First-principles data

## In2GaAl3As6 in P3m1
PBEsol0 results
theoretical minimum direct band gap: 1.598 eV

## muriate of potash, -2.4% biaxial strain in the (001) plane
GW (G0W0@PBE) results
theoretical minimum direct band gap: 7.965 eV
experiment: unstrained KCl (Fm-3m): band gap 8.7 eV (single crystal, direct)

## gallium(III) phosphide, on the lattice of InP
LAK results
theoretical minimum direct band gap: 0.514 eV
experiment: unstrained GaP (zincblende, F-43m): smallest direct gap 2.78 eV (300 K)

## lithium magnesium borate in C2/c
PBE0@PBE results
theoretical minimum direct band gap: 7.307 eV

## α-cristobalite silicon dioxide in P4_12_12
TPSS results
theoretical minimum direct band gap: 5.888 eV
experiment: SiO2 (P42/mnm): optical gap 8.75 eV (single crystal, 290 K, optical absorption threshold)

## Cd5ZnSSe5 in Pm, +3.6% uniaxial strain along [010]
HSE06@PBE results
theoretical minimum direct band gap: 1.256 eV

## ordered In0.5Al0.5Sb in R3m, at 8 GPa
HSE06@PBE results
theoretical minimum direct band gap: 1.702 eV

## aluminium nitride in F-43m
GW (G0W0@PBE) results
theoretical minimum direct band gap: 5.744 eV
experiment: AlN (F-43m): smallest direct gap 5.93 eV (film, spectroscopic ellipsometry)

## SnGe2O6 in C2/c
HSE06@PBE results
theoretical minimum direct band gap: 4.173 eV

## Cs2PbSnCl6 in P4/mmm, on the lattice of Cs2PbSnBr6
HSE06@PBE results
theoretical minimum direct band gap: 2.684 eV

## MgCdHf2O6 in Pmn2_1
GGA-PBEsol results
theoretical minimum direct band gap: 3.164 eV

## ordered Mg0.5Zn0.5O in R3m, +1% biaxial strain in the (0001) plane
GGA-PBE results
theoretical minimum direct band gap: 1.600 eV
experiment: Mg0.5Zn0.5O (alloy, P63mc): band gap 4.5 eV (film)

## K2GeWF12 in Cmmm
PBE0@PBE results
theoretical minimum direct band gap: 5.111 eV

## In5AlN6 in Cm, at 7.5 GPa
PBE+D4 results
theoretical minimum direct band gap: 0.357 eV

## InGaCdO4 in R3m
WC results
theoretical minimum direct band gap: 0.607 eV

## alpha-Bi2SeO5, -4.5% biaxial strain in the (100) plane, other dimensions held
HSE results
theoretical minimum direct band gap: 3.673 eV

## GeSc2TiO6 in R3
HSEsol results
theoretical minimum direct band gap: 2.745 eV

## In8TeSSe6 in Cm
r2SCAN+D3(BJ) results
theoretical minimum direct band gap: 0.834 eV

## Ga2AlP3 in Cmc2_1
revPBE results
theoretical minimum direct band gap: 1.785 eV

## BaSrHfTiO6 in P4/nmm, on the lattice of BaSrHfZrO6
r2SCAN0 results
theoretical minimum direct band gap: 4.074 eV

## KInTe2 in I4/mcm, +4.5% biaxial strain in the (110) plane
HSE06@PBE results
theoretical minimum direct band gap: 1.941 eV

## Sc2ZnSnO6 in P-6m2
HSE results
theoretical minimum direct band gap: 1.812 eV

## Mg3ZnO4 in Pm-3m
HSE06@PBE results
theoretical minimum direct band gap: 5.169 eV

## dicalcium nitride hydride in P-3m1
HSE06@PBE results
theoretical minimum direct band gap: 3.007 eV